Calculated properties

monoclinic rubidium yttrium beryllium fluoride RbYBeF$_6$ (P2$_1$/m, No. 11)
functional: r2SCAN
formation energy: -3.90 eV per atom

orthorhombic potassium niobium molybdenum oxide K$_4$Nb$_2$Mo$_3$O$_{16}$ (Fmm2, No. 42)
functional: r2SCAN
formation energy: -2.37 eV per atom

monoclinic Th(SO$_4$)(TeO$_3$) (P2$_1$/c, No. 14)
functional: r2SCAN
formation energy: -2.23 eV per atom

orthorhombic bismuth antimonide (Pnma, No. 62)
functional: r²SCAN+D4
formation energy: 0.03 eV per atom

CsCaI2Cl (P4/mmm)
functional: r²SCAN+rVV10
formation energy: -2.11 eV per atom

orthorhombic lithium bismuth oxide LiBiO$_2$ (Iba2, No. 45)
functional: r²SCAN+rVV10
formation energy: -1.63 eV per atom

rhombohedral TlAl$_3$TeO$_8$ (R$\bar{3}$m, No. 166)
functional: r²SCAN+rVV10
formation energy: -2.26 eV per atom

LiTa2NSe2 (R-3m)
functional: r2SCAN
formation energy: -0.96 eV per atom

VOCl2 (Imm2)
functional: r²SCAN+U+rVV10
formation energy: -1.76 eV per atom
measured: VOCl2 (Immm): formation enthalpy = -703 kJ/mol (298 K)

MgCrN2 (Pna21)
functional: r²SCAN+rVV10
formation energy: -0.85 eV per atom

orthorhombic indium aluminum antimonide InAl$_2$Sb$_3$ (Imm2, No. 44)
functional: r²SCAN+rVV10
formation energy: -0.22 eV per atom

trigonal NaNpGeO$_6$ (P312, No. 149)
functional: r2SCAN
formation energy: -2.13 eV per atom

monoclinic Ac$_2$O(CN$_2$)$_2$ (C2/c, No. 15)
functional: PBE
formation energy: -1.27 eV per atom

tetragonal yttrium oxyiodide (P4/nmm, No. 129)
functional: r²SCAN+rVV10
formation energy: -3.05 eV per atom

tetragonal Cs$_2$HfHgPo$_4$ (I$\bar{4}$2m, No. 121)
functional: r²SCAN+rVV10
formation energy: -0.71 eV per atom

trigonal Pt$_8$Sb$_6$Te$_2$Cl$_3$ (P$\bar{3}$m1, No. 164)
functional: r2SCAN
formation energy: -0.47 eV per atom

orthorhombic vanadium dioxide (Pbca, No. 61)
functional: r²SCAN+U
formation energy: -2.46 eV per atom
measured: VO2 (P21/c): formation enthalpy = -713.8 kJ/mol (298 K, Kubaschewski thermochemical tables)

Ruddlesden–Popper Cs$_2$PbI$_4$
functional: r²SCAN+rVV10
formation energy: -1.32 eV per atom

orthorhombic Ca$_2$RuO$_3$I (Cmcm, No. 63)
functional: r²SCAN+rVV10
formation energy: -2.12 eV per atom

orthorhombic lithium iridium arsenide LiIrAs (Pnma, No. 62), nonmagnetic calculation
functional: r2SCAN
formation energy: -0.57 eV per atom

Hf2CO (R-3m)
functional: r2SCAN
formation energy: -1.89 eV per atom

hexagonal holmium copper silicide HoCuSi (P6$_3$/mmc, No. 194)
functional: PBE
formation energy: -0.68 eV per atom

tetragonal copper gold sulfide CuAuS (I4/mmm, No. 139), nonmagnetic calculation
functional: HSE06
formation energy: -0.14 eV per atom

orthorhombic europium yttrium cobalt oxide EuYCo$_2$O$_6$ (Pmc2$_1$, No. 26)
functional: r2SCAN
formation energy: -2.43 eV per atom